Calculated properties

At the HSE06 level, MgZn2Te3 (space group Cc) shows a volume per atom of 30.6 Å³ per atom.
At the PBEsol level, tetragonal Y$_{4}$Pd$_{3}$Al$_{16}$ (space group P4/mmm) shows a volume per atom of 18.1 Å³ per atom.
According to r²SCAN, tetragonal Li$_{2}$MnSiS$_{4}$ (space group I$\bar{4}$) has a volume per atom of 20.0 Å³ per atom.
At the HSE06 level, cubic CdZn$_{3}$Se$_{4}$ (space group P$\bar{4}$3m) shows a volume per atom of 24.5 Å³ per atom.
According to HSE06+D3, LiCd2InTe4 (space group I-42m) has a volume per atom of 32.1 Å³ per atom.
At the r²SCAN level, YHf4N5 (space group I4/m) shows a volume per atom of 12.1 Å³ per atom.
According to r²SCAN, tetragonal CdZn$_{4}$Se$_{5}$ (space group I$\bar{4}$) has a volume per atom of 23.8 Å³ per atom.
According to r2SCAN+rVV10, tetragonal BeCdSn$_{2}$As$_{4}$ (space group I$\bar{4}$2m) has a volume per atom of 24.7 Å³ per atom.
At the r²SCAN level, Ba2Ge (space group Pnma) shows a volume per atom of 39.0 Å³ per atom. Experiment gives it a volume of 38.42 Å³/atom (diffraction).
According to r²SCAN, Sr3TiNb4O15 (space group Pc) has a volume per atom of 13.4 Å³ per atom.
At the r²SCAN level, Y2Os3B5 (space group C2) shows a volume per atom of 13.7 Å³ per atom.
At the r2SCAN+U level, trigonal Ga$_{4}$Cr$_{2}$O$_{9}$ (space group P$\bar{3}$c1) shows a volume per atom of 9.7 Å³ per atom.
At the r²SCAN level, tetragonal La$_{3}$Cr$_{2}$N$_{6}$ (space group I4/mmm) shows a volume per atom of 13.5 Å³ per atom.
According to r²SCAN, Y3Al4 (space group Immm) has a volume per atom of 23.1 Å³ per atom.
According to HSE06+D3, rhombohedral Bi$_{6}$TeO$_{12}$ (space group R$\bar{3}$) has a volume per atom of 15.1 Å³ per atom.
According to r²SCAN, TlNi3O6 (space group Cmcm) has a volume per atom of 13.1 Å³ per atom.
At the r2SCAN+rVV10 level, monoclinic AgZnGaTe$_{3}$ (space group Cm) shows a volume per atom of 29.5 Å³ per atom.
At the optB86b-vdW level, α-Bi$_{2}$Te$_{3}$ shows a volume per atom of 34.7 Å³ per atom. Experimentally, it has a volume of 33.95 Å³/atom (diffraction).
According to PBEsol, tetragonal NaLa$_{5}$Te$_{8}$ (space group I$\bar{4}$) has a volume per atom of 31.0 Å³ per atom.
At the r2SCAN+rVV10 level, orthorhombic Na$_{2}$CuAs (space group Cmcm) shows a volume per atom of 20.4 Å³ per atom.
According to r2SCAN+rVV10, chalcopyrite CuBSe$_{2}$ has a volume per atom of 16.7 Å³ per atom.
According to r²SCAN, rhombohedral In$_{7}$Te$_{10}$ (space group R32) has a volume per atom of 38.0 Å³ per atom. Measurements on In7Te10 (R32) find a volume of 35.52 Å³/atom (diffraction).
According to r²SCAN, trigonal Y$_{2}$Rh$_{3}$In (space group P$\bar{3}$m1) has a volume per atom of 18.6 Å³ per atom.
At the r2SCAN+U level, kotoite-type Mn$_{3}$(BO$_{3}$)$_{2}$ shows a volume per atom of 10.5 Å³ per atom. As measured, it has a volume of 10.35 Å³/atom (diffraction).